First-principles data

Within r2SCAN+D3(BJ), C4H10O [P1] (remark: doubtful) is found to have a harmonic mean of the directional hole effective masses of 8.742 m₀. Within PBEsol+D3(BJ)-ATM, CaOF [C2/m] ((001)-plane biaxial strain: +2.4%) (remark: doubtful) is found to have a harmonic mean of the directional hole effective masses of 7.782 m₀. Within PBEsol, potassium indium bromide (KInBr3) [R-3] is found to have a harmonic mean of the directional hole effective masses of 1.072 m₀, a Voigt–Reuss–Hill shear modulus of 5.07 GPa, a Hill Young's modulus EH of 13.83 GPa, an elastic modulus C11 of 27.39 GPa and an elastic modulus C12 of 15.36 GPa. Within optB88-vdW, LiNbOsSn [F-43m] is found to have a harmonic mean of the directional hole effective masses of 0.500 m₀, a Voigt–Reuss–Hill shear modulus of 71.46 GPa, a Hill Young's modulus EH of 187.7 GPa, an elastic modulus C11 of 230.8 GPa and an elastic modulus C12 of 136.3 GPa. Within TM, KCN [R3m] is found to have a harmonic mean of the directional hole effective masses of 3.716 m₀. Within HSE06, cesium lead cobalt hydride (CsPbCoH6) [Cm] (remark: doubtful) is found to have a harmonic mean of the directional hole effective masses of 1.305 m₀. As measured, LiCrS2 (P-3m1) has an ordered moment of 2.26 μB (powder, for Cr, neutron diffraction). Within LAK, LiCrS2 [C2/m] is found to have a harmonic mean of the directional hole effective masses of 0.738 m₀ and a maximum spin magnetic moment on a single atom of 2.876 Bohr magnetons. Within rSCAN, ZrTiO4 [Pmmm] (+2.4% uniaxial strain along [010]) is found to have a harmonic mean of the directional hole effective masses of 2.559 m₀. C4H5BrClN3 [P-1] was studied in TASK (remark: doubtful), where its harmonic mean of the directional hole effective masses equals 2.153 m₀. Within HLE17, Sn3SiS4Se4 [P2/m] (+0.75% biaxial strain in the (100) plane) (remark: doubtful) is found to have a harmonic mean of the directional hole effective masses of 0.668 m₀. Within vdW-DF-cx, C3H9In [P42/n] (at a pressure of 3 GPa) (remark: doubtful) is found to have a harmonic mean of the directional hole effective masses of 1.334 m₀. Within r2SCAN, GaAl4As4Sb [Imm2] (+0.75% biaxial strain in the (001) plane) is found to have a harmonic mean of the directional hole effective masses of 0.245 m₀, a strain energy per atom of 0.916 meV/atom and a mean in-plane normal stress in the tension-positive convention of 0.827 GPa. strontium calcium oxide (SrCaO2) [R-3m] (under biaxial strain of +2% in the (0001) plane, other dimensions fixed) was studied in TASK, where its harmonic mean of the directional hole effective masses equals 1.102 m₀. Within r2SCAN+rVV10, carbon disulfide [Pbcn] (at a pressure of 6 GPa) is found to have a harmonic mean of the directional hole effective masses of 0.626 m₀. Within LDA, Ba4Ge2N4Br2ICl [P1] (remark: doubtful) is found to have a harmonic mean of the directional hole effective masses of 2.232 m₀. C5H3Br2N [Fmm2] was studied in r2SCAN+rVV10, where its harmonic mean of the directional hole effective masses equals 1.262 m₀. Within rVV10, C4H16Cl6N2Pt [Immm] (at a pressure of 2 GPa) (remark: doubtful) is found to have a harmonic mean of the directional hole effective masses of 3.988 m₀. GaAl4As2Sb3 [I-4m2] ((001)-plane biaxial strain: -1%) was studied in r2SCAN+D4, where its harmonic mean of the directional hole effective masses equals 0.204 m₀, its strain energy per atom equals 1.663 meV/atom and its mean in-plane normal stress in the tension-positive convention equals -1.016 GPa. CaClI [C2/m] was studied in rev-vdW-DF2 (remark: doubtful), where its harmonic mean of the directional hole effective masses equals 1.014 m₀. ZnAs2Te [R3m] was studied in r2SCAN+D3(BJ), where its harmonic mean of the directional hole effective masses equals 0.259 m₀. Within r2SCAN, cadmium mercury zinc sulfide (Cd2HgZnS4) [P1] is found to have a harmonic mean of the directional hole effective masses of 0.364 m₀ and a relative energy taking the Pm atomic ordering with 62% unlike-species pairs as zero of -2.224 meV/atom. Within LDA, SnGeO3 [P-31m] is found to have a harmonic mean of the directional hole effective masses of 2.538 m₀. Within vdW-DF-C09, γ-magnesium hydride [Pbcn] is found to have a harmonic mean of the directional hole effective masses of 1.171 m₀, a Voigt–Reuss–Hill shear modulus of 33.57 GPa, a Hill Young's modulus EH of 81.81 GPa, a Poisson's ratio (Voigt–Reuss–Hill average) of 0.218, a polycrystalline P-wave velocity of 7.996 km s⁻¹ and a speed of sound (shear waves, polycrystal) of 4.799 km s⁻¹. Within PBEsol, AlGaSSe2 [P43] is found to have a harmonic mean of the directional hole effective masses of 0.442 m₀ and an E − E(Pmm2 ordering) of 1.784 meV/atom.